DFT results

Calculations on Ge2Y2Te5 (space group No. 164) (+3% biaxial strain parallel to (0001)) with HSE06@PBE yield a calculated smallest direct gap of 1.140 eV. With GGA-PBEsol, we obtain for L12 MnPt3 (space group No. 221) a volume per atom of 14.5 Å3/atom. Experiment gives it a volume of 14.83 Å³/atom (diffraction). With GGA-PBE, we obtain for YZnGaO4 (space group No. 160) (+0.8% biaxial strain parallel to (10-10)) a ΔE vs. the undeformed cell of 1.195 meV/atom and a half-trace of the in-plane stress tensor (compression negative) of 1.802 GPa. Calculations on BaZn2Sn2 (space group No. 129) ((001) plane strained biaxially by +2%, remaining dimensions unchanged) with PBE+D3(BJ) (remark: doubtful) yield a DOS within ~0.2 eV of EF of 0.316 states/eV per atom. With GGA-PBE, we obtain for Pd2AuAg (space group No. 12) an a-axis lattice constant of 9.463 Å, a unit cell dimension b of 2.853 Å, a unit-cell parameter c of 4.963 Å, a crystallographic density Dx of 13.03 g/cc, an average nearest-neighbor distance ⟨dNN⟩ of 2.848 Å and a conventional-cell β of 99.89 deg. Calculations on Al4Se3S (space group No. 156) with r²SCAN yield a harmonic average of the effective mass of holes over crystal directions of 0.497 mₑ. Calculations on MnAs (space group P63/mmc) (started as P63/mmc) with r²SCAN yield a calculated bandgap of 0.00 eV. Measurements on MnAs (P63/mmc) find a band gap of 0 eV (metallic, no gap). With LDA, we obtain for WMoS4 (space group P-6m2) a volume per atom of 17.0 Å3/atom. Calculations on CaSnSe2 (space group No. 166) (+2.25% biaxial strain parallel to (11-20)) with GGA-PBE yield a me* of 0.20 mₑ. With GGA-PBEsol, we obtain for ZnSiO3 (space group No. 155) ([0001] axis strained uniaxially by -2%) an average transverse strain of 0.416 %. Calculations on Sc2GaAlN4 (space group P4/mmm) with PET-OMAD-S (machine-learned potential) yield a G_Hill of 158.5 GPa, a VRH Young's modulus of 383.0 GPa, an elastic stiffness constant C11 of 473.6 GPa, an elastic stiffness constant C12 of 57.95 GPa, an elastic stiffness constant C13 of 133.2 GPa and an elastic stiffness constant C33 of 373.1 GPa. Calculations on YScAl2N4 (space group Pmm2) with GGA-PBE yield a calculated smallest direct gap of 0.963 eV.